Simulation summary

When a 2D form of rhombohedral BiSbBr$_{6}$ [R3] (number of layers: 2) is calculated with PBE+D3(BJ), the ionization energy is 6.7 eV.
When tetragonal Ga$_{4}$AlAs$_{5}$(100) surface [I$\bar{4}$] (13.6 Å thick film) is calculated with DFT (PBEsol), the ionization energy is 4.4 eV.
Experimentally, the (110) surface of AlSb (F-43m) has an ionisation energy of 5.22 eV (single crystal, (110) face, 2e+17 carriers per cm³, 300 K, p-type, photoemission threshold). When AlSb(110) surface (8.8 Å thick film) is calculated with DFT (LDA), the ionization energy is 5.0 eV.
We ran DFT (PBE) on α-Ga$_{2}$O$_{3}$(0001) surface (9.1 Å thick film) and found that its ionization energy is 6.8 eV.
We ran PBE+D3(BJ) on a sheet of HfZr2SnS8 [Cm] (2 layers) and found that its ionization energy is 6.4 eV.
When monoclinic Sr$_{2}$MgB$_{2}$O$_{6}$(100) surface [C2/m] (4.0 Å thick film) is calculated with r²SCAN+rVV10, the ionization energy is 4.3 eV.
We ran DFT (LDA) on a 2D form of rhombohedral GeBi$_{2}$Se$_{2}$Te$_{2}$ [R3m] (1L) (remark: doubtful) and found that its ionization energy is 6.0 eV.
When a 2D form of rhombohedral BiSbTe$_{3}$ [R3m] (number of layers: 3) is calculated with PBE+D3(BJ) (remark: doubtful), the ionization energy is 4.8 eV.
We ran DFT (LDA) on rhombohedral Al$_{2}$CTe(11$\bar{2}$0) surface [R3m] (10.8 Å thick film) and found that its ionization energy is 4.6 eV.
We ran DFT (PBE) on trigonal GaAlN$_{2}$(11$\bar{2}$0) surface [P3m1] (7.9 Å thick film) and found that its ionization energy is 5.7 eV.
We ran HSE03 on tetragonal Pb$_{2}$SSe(110) surface [P4/mmm] (11.9 Å thick film) and found that its ionization energy is 4.5 eV.
We ran DFT (LDA) on the (100) surface of Sc3GaN4 [I4/mmm] (6.7 Å film) and found that its ionization energy is 4.3 eV.
When a 2D form of monoclinic Sn$_{3}$S$_{2}$Se$_{4}$ [Cm] (number of layers: 2) is calculated with HSE06@PBE (remark: doubtful), the ionization energy is 6.3 eV.
Experimentally, the (10-10) surface of ZnO (P63mc) has an ionisation energy of 7.82 eV ((10-10) face). When ZnO(10$\bar{1}$0) surface (14.2 Å thick film) is calculated with DFT (PBE), the ionization energy is 5.8 eV.
As measured, CdSe (P63mc) has an ionisation energy of 6.65 eV. When wurtzite CdSe(11$\bar{2}$0) surface (8.6 Å thick film) is calculated with BLYP+D3(BJ), the ionization energy is 5.7 eV.
We ran DFT (PBE) on tetragonal Ga$_{3}$As$_{2}$P(100) surface [I$\bar{4}$m2] (8.0 Å thick film) and found that its ionization energy is 5.0 eV.
When a 2D form of monoclinic AsPTe$_{3}$ [C2/m] (1L) is calculated with DFT (r2SCAN), the ionization energy is 4.6 eV.
In experiments on MgO (Fm-3m), the ionisation energy is 6.7 eV (MIES). We ran DFT (PBE) on the (10-10) surface of wurtzite MgO [P63mc] (5.7 Å film) and found that its ionization energy is 5.4 eV.
When orthorhombic NaNO$_{2}$(110) surface [Imm2] (14.8 Å thick film) is calculated with DFT (PBE), the ionization energy is 5.6 eV.
When rhombohedral RbO$_{3}$Br(11$\bar{2}$0) surface [R3m] (12.3 Å thick film) is calculated with r²SCAN+D3(BJ)-ATM, the ionization energy is 6.9 eV.
When baddeleyite-type HfO$_{2}$(010) surface (10.4 Å thick film) is calculated with HSE06@PBE, the ionization energy is 4.9 eV.
When tetragonal GaAl$_{4}$As$_{5}$(100) surface [I$\bar{4}$] (18.0 Å thick film) is calculated with PBE+D3, the ionization energy is 5.0 eV.
As measured, GaS (P63/mmc) has an ionisation energy of 6.5 eV (ultraviolet photoemission in ultrahigh vacuum). When a sheet of GaS [R3m] (3 layers) is calculated with PBE+D3(BJ), the ionization energy is 5.8 eV.
We ran DFT (PBE) on orthorhombic In$_{3}$PAsSb(010) surface [Imm2] (6.5 Å thick film) and found that its ionization energy is 4.7 eV.